Calculated properties

Compound & Symmetry & Theory & Calculated band gap [eV] & measured \\
\hline
LiTiNO & P-6m2, hexagonal & HSE06 & 1.68 & - \\
PbSnO3 & R-3 & r²SCAN0 & 5.24 & PbSnO3 (Fd-3m): band gap 2.8 eV (powder, UV-vis diffuse reflectance) \\
Ta2CO & P4/mmm, tetragonal & HSE06 & 0.00 & - \\
YScAg4 & Cmmm, orthorhombic & HSE12s & 0.00 & - \\